Simulation summary

CdSnS2 (P4mm), at 2 GPa by LDA => ⟨v$_{F}$⟩ 4.879 10⁵ m/s
La$_{2}$MoN$_{2}$O$_{2}$ (P$\bar{6}$m2), 20 GPa by revPBE => calculated electronic band gap 0.0 eV
SbTe$_{4}$ (P4/mcc), constrained to the NbTe$_{4}$ lattice by PBEsol => calculated electronic band gap 0.0 eV
ordered Sn$_{0.5}$Si$_{0.5}$O$_{2}$ (Cmmm) by SCAN => directionally averaged hole effective mass (harmonic mean) 1.363 m_0
AlNbO4 (P-421m) by HSE06 => calculated direct gap E$_{g}$,dir 4.281 eV
orthorhombic tridymite (SiO2) (C2221), +0.5% uniaxial strain along [100] by PBE0@PBE => calculated direct gap E$_{g}$,dir 8.113 eV; vs experimental value: unstrained SiO2 (P42/mnm): optical gap = 8.75 eV (single crystal, 290 K, optical absorption threshold)
NbWGeSi3 (Amm2), +2.4% biaxial strain in the (100) plane by PBEsol => longest Nb–neighbour distance in the first coordination sphere 2.764 angstrom, out-of-plane strain normal to (100) -0.705 %
MoSn$_{3}$S$_{8}$ (R$\bar{3}$m), -3.6% equibiaxial strain in (11$\bar{2}$0), other strain components zero by PBE => net magnetization 0.2 Bohr magnetons per atom